Cs2PbSi (Cmcm) | PBEsol (remark: without LO-TO splitting) | highest zone-center phonon 238 cm-1
O6PbTeZn (P312, no. 149) | PET-OMat-S (machine-learned potential) (remark: without LO-TO splitting) | highest zone-center phonon 616 cm-1
CeSi2 (I41/amd) | PBEsol (remark: without LO-TO splitting) | highest zone-center phonon 435 cm-1
CN3Ti2Zr2 (R-3m, no. 166) | PET-MAD-S 1.6 (machine-learned potential) (remark: without LO-TO splitting) | highest zone-center phonon 620 cm-1
C34H28N4 (C2/m, no. 12), P = 6 GPa | r2SCAN+D3(BJ) (remark: without LO-TO splitting) | highest zone-center phonon 3302 cm-1
AgAuBi2Sr2 (P-4m2, no. 115) | PET-OMat-S (machine-learned potential) (remark: without LO-TO splitting) | highest zone-center phonon 128 cm-1
COS (R3m, no. 160), P = 3 GPa | rVV10 (remark: without LO-TO splitting) | highest zone-center phonon 1958 cm-1 [lab value: COS (R3m): highest zone-centre phonon = 2004 cm⁻¹ (film, 65 K, infrared transmission at normal incidence)]
LaPtGaSi (Cmcm) | PBEsol (remark: without LO-TO splitting) | highest zone-center phonon 337 cm-1
Au2Mo2O7 (P-1, no. 2) | PBE0-1/3 (remark: without LO-TO splitting) | highest zone-center phonon 1098 cm-1
PtPd3P (C2/m) | PET-MAD-S 1.6 (machine-learned potential) (remark: without LO-TO splitting) | highest zone-center phonon 319 cm-1
C32H30O8S2 (P-1, no. 2), P = 1.5 GPa | rVV10 (remark: without LO-TO splitting) | highest zone-center phonon 3151 cm-1
Na2TlPS4 (I-42m) | PBEsol (remark: without LO-TO splitting) | highest zone-center phonon 523 cm-1
C12H4F4Br2O2 (P-1, no. 2) | rVV10 (remark: without LO-TO splitting) | highest zone-center phonon 3130 cm-1
V2NbIr3 (P4/mmm) | r2SCAN (remark: without LO-TO splitting) | highest zone-center phonon 297 cm-1
BiNaO6Sn2 (Cmm2, no. 35) | MACE-MPA-0 (machine-learned potential) (remark: doubtful; without LO-TO splitting) | highest zone-center phonon 712 cm-1
BePbPSb (Cc) | HSE06 (remark: without LO-TO splitting) | highest zone-center phonon 586 cm-1
ClFeMoSe4 (P4/nmm, no. 129) | r2SCAN+rVV10 (remark: doubtful; without LO-TO splitting) | highest zone-center phonon 343 cm-1
AlCoLa2O6 (R-3, no. 148) | PBEsol (remark: without LO-TO splitting) | highest zone-center phonon 744 cm-1
Hf3N4Y (P6_3/mmc, no. 194) | PBEsol (remark: without LO-TO splitting) | highest zone-center phonon 548 cm-1
F6HfLiRb (P312, no. 149) | PET-MAD-S 1.6 (machine-learned potential) (remark: without LO-TO splitting) | highest zone-center phonon 577 cm-1
NbMoAlC (P-3m1) | PBEsol (remark: without LO-TO splitting) | highest zone-center phonon 662 cm-1
Al4LaOs (Pmma, no. 51) | PET-OMat-S (machine-learned potential) (remark: without LO-TO splitting) | highest zone-center phonon 469 cm-1
La2Pt5Si2 (P4/mmm, no. 123) | PBEsol (remark: without LO-TO splitting) | highest zone-center phonon 349 cm-1
CoFePd2 (Pmmm, no. 47) | EAM (force field) (remark: without LO-TO splitting) | highest zone-center phonon 252 cm-1
AlBi2GaN5Sc (Cm, no. 8) | PBEsol (remark: without LO-TO splitting) | highest zone-center phonon 727 cm-1
Co2PtNi (Pmma) | MACE-MPA-0 (machine-learned potential) (remark: without LO-TO splitting) | highest zone-center phonon 231 cm-1
Al3As2In3Sb4 (P3m1, no. 156) | PET-OMAD-S (machine-learned potential) (remark: without LO-TO splitting) | highest zone-center phonon 337 cm-1
AgCuIn5 (I4mm, no. 107) | PBEsol (remark: without LO-TO splitting) | highest zone-center phonon 131 cm-1
Ba2BiKO5 (Immm, no. 71) | PBEsol (remark: without LO-TO splitting) | highest zone-center phonon 545 cm-1
Ir3MoPt4 (I4/mmm, no. 139) | PET-OMat-S (machine-learned potential) (remark: without LO-TO splitting) | highest zone-center phonon 197 cm-1
BiLa6Se8 (Fm-3m, no. 225) | HSE06 (remark: without LO-TO splitting) | highest zone-center phonon 182 cm-1
IrMo3N (Pm-3m, no. 221) | PET-OMat-S (machine-learned potential) (remark: without LO-TO splitting) | highest zone-center phonon 630 cm-1